Simulation summary

According to HSE06, monoclinic Li$_{2}$FeTiO$_{4}$ (Cm) has a calculated least direct gap of 2.05 eV and a density of 4.11 g/cm³.
At the r2SCAN+rVV10 level, monoclinic KTlS (P2$_{1}$/m) shows a net magnetic moment of 0.00 μB per atom.
According to r2SCAN, half-Heusler ScPdSb has a density of 7.12 g/cm³, an energy above competing phases of -202 meV/atom and a cohesive energy of 4.70 eV/atom.
At the r2SCAN+rVV10 level, triclinic LiSrP$_{3}$O$_{9}$ (P$\bar{1}$) shows a shear modulus of 33 GPa and a Young's modulus of 83 GPa.
According to r2SCAN+rVV10, the (201) facet of monoclinic PbI$_{2}$Cl$_{2}$ (C2/c) (remark: perhaps lowered by a distortion) has a surface energy of 0.13 J/m².
At the r2SCAN+rVV10 level, the (101) facet of tetragonal B$_{10}$F$_{12}$ (I4$_{1}$/a) shows an ionization potential of 8.39 eV.
According to r2SCAN+U, tetragonal gadolinium copper oxide (I4/mmm) has a shear modulus of 70 GPa and a Young's modulus of 182 GPa.
According to r2SCAN, orthorhombic potassium hyperoxide (Immm) has a bulk modulus of 28 GPa.
At the r2SCAN level, orthorhombic Ba$_{4}$MgSi$_{2}$N$_{6}$ (Fddd) shows a net magnetic moment of 0.00 μB per atom.
According to PBEsol, the (331) facet of cubic MgRhSb (F$\bar{4}$3m) has a surface energy of 1.09 J/m².
According to r2SCAN+rVV10, the (102) facet of tetragonal Al$_{2}$SbAs (I$\bar{4}$2d) has a surface energy of 0.85 J/m².
At the r2SCAN level, monoclinic HgCd$_{2}$Te$_{3}$ (Cc) shows a shear modulus of 14 GPa and a Young's modulus of 38 GPa.
According to r2SCAN+rVV10, the (10$\bar{1}$1) facet of hexagonal CaAuAs (P6$_{3}$/mmc) has a work function of 3.05 eV.
According to r2SCAN, the (01-18) surface of ZnAlPSe (R3m) has a surface energy of 0.73 J/m².
At the r2SCAN level, trigonal Ni$_{3}$AlO$_{6}$ (P$\bar{3}$m1) (remark: the magnetic order is undecided) shows a largest atomic moment of 1.62 μB, a magnetisation of 0.36 T, a size of the spin polarisation at Fermi level of 100 % and a lead of parallel spins over the best other order of 1 meV per magnetic atom.
At the r2SCAN+U level, monoclinic K$_{2}$CeMnO$_{4}$ (P2/m) shows a density of 4.51 g/cm³ and an energy above competing phases of 50 meV/atom.
At the rev-vdW-DF2 level, orthorhombic Pd$_{2}$S$_{3}$ (Pmmn) shows a volume of 20.7 Å³ per atom.
According to PBEsol+DMFT at 600 K, paramagnetic, cubic Hg$_{2}$Ru$_{2}$O$_{7}$ (Fd$\bar{3}$m) has an instantaneous local moment by DMFT of 2.273 μB, a lasting local moment by DMFT of 1.76 μB and a paramagnet's gap by DMFT of 0.0 eV.
According to the RPA on the volume (on r2SCAN's orbitals), monoclinic LiCdCl$_{3}$ (C2/m) has a volume by the RPA of 21.88 Å³ per atom.
At the HSE06 level, monoclinic Ba$_{2}$PbO$_{3}$ (P2$_{1}$/c) shows a calculated least direct gap of 3.54 eV, a density of 6.97 g/cm³ and an energy above competing phases of 11 meV/atom.
According to r2SCAN, the (01-18) surface of Ti4C3N (R-3m) has a surface energy of 1.66 J/m².
At the UppASD on a fit to orders in HSE06 level, orthorhombic YFO (Pnma) shows a Néel temperature that the spin dynamics takes of 682 K, a frequency of the highest magnons at 300 K of 15.3 THz and a width of the highest magnons' line at 300 K of 1.3 THz.
According to r2SCAN+rVV10, triclinic CsHS$_{2}$O$_{7}$ (P$\bar{1}$) has a bulk modulus of 17 GPa.
According to r2SCAN, ThCr2Si2-type BaCo2As2 (I4/mmm) has a shear modulus of 43 GPa and a Young's modulus of 107 GPa.
At the PBEsol+DMFT at 600 K with a fixed double counting level, orthorhombic LuCoGe (Pnma) shows a magnetic ions' share of the states at the poorer edge of the gap by DMFT, taken as 0 if there is no gap or a wide band sets it of 0.00 %.
According to r2SCAN+rVV10, cubic Ga$_{8}$BiSb$_{7}$ (F$\bar{4}$3m) has a net magnetic moment of 0.00 μB per atom.
At the r2SCAN level, the (103) facet of tetragonal MgSnP$_{2}$ (I$\bar{4}$2d) shows a surface energy of 0.86 J/m².
At the r2SCAN+rVV10 level, monoclinic PbS$_{3}$ (P2$_{1}$/m) shows a density of 4.95 g/cm³, an energy above competing phases of 84 meV/atom and a cohesive energy of 3.33 eV/atom.
According to r2SCAN, the (40$\bar{1}$) facet of monoclinic Zn$_{2}$Ge$_{2}$AsP$_{3}$ (C2) has a surface energy of 0.88 J/m².
At the HSE06 level, karrooite (magnesium dititanate) shows a volume of 11.3 Å³ per atom. As measured, it has a volume of 11.37 Å³/atom (diffraction).
According to r2SCAN+U, Tl2CuAsO4 (P21) has a net magnetic moment of 0.00 μB per atom.
At the r2SCAN level, orthorhombic yttrium monoaluminate shows a net magnetic moment of 0.00 μB per atom.